DFT results

HfSnO4 (Cmmm, #65), SL with (m, n) = (1, 1) by DFT-r2SCAN -> volume 12.3 Å³/atom
YSc2Rh3 (P4/mmm, #123) by MS-B86bl -> volume 17.9 Å³/atom
BaPtInSn2 (Imm2, #44), biaxially strained by +0.8% in the (001) plane by rev-vdW-DF2 -> volume 28.5 Å³/atom
Ba2ZrPbO6 (Fm-3m, #225) by r²SCAN+rVV10 -> volume 15.1 Å³/atom
W3Fe (R-3m) by EAM (force field) -> volume 14.9 Å³/atom
Ta2Se (P4/nmm, #129) by rev-vdW-DF2 -> volume 19.1 Å³/atom; vs experiment: volume 18.67 Å³/atom (diffraction)
Sr2PtPd3 (R-3m, #166), biaxially strained by +0.8% in the (10-10) plane by DFT-PBEsol -> volume 19.7 Å³/atom
Rb2FeRuO6 (R3m) by DFT-HSE06 -> volume 14.8 Å³/atom
Mo4ZnSiC2 (P-6m2) by DFT-PBEsol -> volume 12.8 Å³/atom
TiVRu2N2 (Imm2, #44) by r²SCAN+SOC -> volume 11.2 Å³/atom
tetragonal HfO2, uniaxial strain ∥ [001]: +1.5% by DFT (LDA) -> volume 10.7 Å³/atom; vs experiment: unstrained HfO2 (P21/c): volume 11.53 Å³/atom (diffraction)
Rb2PN5 (Fmmm, #69) by DFT-r2SCAN -> volume 20.0 Å³/atom
HfSnSe2Te2 (C2/m, #12) by r²SCAN+D3(BJ) (remark: doubtful: it relaxed to a cell whose proportions differ from the given one's by over 8%) -> volume 29.7 Å³/atom
NaInSTe (Cc, #9) by MACE-MPA-0 (machine-learned potential) -> volume 32.5 Å³/atom
SrCaZn (P4/nmm, #129) by DFT-r2SCAN -> volume 34.8 Å³/atom
CaLa2Zn (P4/mmm, #123) by PET-OMat-S (machine-learned potential) -> volume 33.8 Å³/atom